* BeIr$_2$O$_4$ in Pnma, (010) slab: DFT-r2SCAN E$_{surf}$ 1.79 J/m^2
* In$_3$AlO$_6$ in Ia$\bar{3}$: the study of doping limits (r2SCAN, against HSE06's band edges) E$_F$ − E$_V$ at the p-type doping limit 0.85 eV, upper limit of the Fermi level under n-type doping, measured down from the CBM -0.94 eV
* SrZn$_{11}$ in I4$_1$/amd: DFT-r2SCAN ΔE$_f$ -0.21 eV per atom
* inverse trirutile Cr$_2$MoO$_6$, (110) slab, on: anion: r2SCAN+U anion-site hydrogen adsorption energy ΔE$_{ads}$ -2.15 eV
* Zr$_2$GeIrTe$_2$ in P$\bar{4}$m2: DFT-PBEsol ΔE$_f$ -0.79 eV per atom
* FeTaO4 in C2/m: r2SCAN+U bulk elastic modulus 188 GPa
* scheelite-type LuVO4 in I41/a: DFT-HSE06 calculated bandgap 4.33 eV; vs observed: LuVO4 (I41/amd): band gap 3.79 eV (normal-incidence reflectance maximum)
* NaCaLa$_3$O$_6$ in R$\bar{3}$c: DFT-r2SCAN cell volume per atom 15.2 Å³ per atom